SrMg3SiN4 (I41/a): theory against experiment

Lattice constant c
- calculated, B3LYP: 13.56 Å
- calculated, DFT-HSE06: 13.52 Å
- calculated, DFT-PBEsol: 13.54 Å
- calculated, LAK: 13.54 Å
- calculated, PBE+D3: 13.52 Å
- calculated, DFT-PBE: 13.63 Å
- calculated, r2SCAN+rVV10: 13.52 Å
- calculated, DFT-r2SCAN: 13.54 Å
- calculated, revTPSS: 13.6 Å
- calculated, PBE0: 13.52 Å
- calculated, revPBE+D3: 13.5 Å
- calculated, rev-vdW-DF2: 13.56 Å
- calculated, r2SCAN+D3: 13.49 Å
- calculated, DFT (LDA): 13.4 Å
- expt.: 13.512 Å (293 K, diffraction)

Band gap
- calculated, LAK: 3.40 eV
- calculated, r2SCAN0: 4.97 eV
- calculated, TASK: 4.24 eV
- calculated, rVV10: 2.40 eV
- calculated, HSE06 with spin-orbit coupling, on the r2SCAN structure: 3.76 eV
- calculated, revPBE+D3: 2.73 eV
- calculated, PBE0: 4.51 eV
- calculated, B3LYP: 4.24 eV
- calculated, LAK, on the r2SCAN structure: 3.45 eV
- calculated, DFT-r2SCAN: 3.16 eV
- calculated, DD-RSH-CAM with spin-orbit coupling, on the r2SCAN structure: 4.41 eV
- calculated, DFT-PBEsol: 2.53 eV
- calculated, optB86b-vdW: 2.59 eV
- calculated, DFT-HSE06: 3.76 eV
- expt.: 3.9 eV

Volume
- calculated, r2SCAN+D4: 12.37 Å³/atom
- calculated, PBE0: 12.42 Å³/atom
- calculated, LAK: 12.55 Å³/atom
- calculated, vdW-DF-cx: 12.56 Å³/atom
- calculated, RPBE: 13.12 Å³/atom
- calculated, revTPSS: 12.61 Å³/atom
- calculated, rev-vdW-DF2: 12.6 Å³/atom
- calculated, DFT-HSE06: 12.43 Å³/atom
- calculated, DFT (LDA): 12.07 Å³/atom
- calculated, DFT-r2SCAN: 12.48 Å³/atom
- calculated, HSEsol: 12.22 Å³/atom
- calculated, DFT-PBEsol: 12.46 Å³/atom
- calculated, SCAN: 12.37 Å³/atom
- calculated, DFT-PBE: 12.78 Å³/atom
- expt.: 12.40 Å³/atom (293 K, diffraction)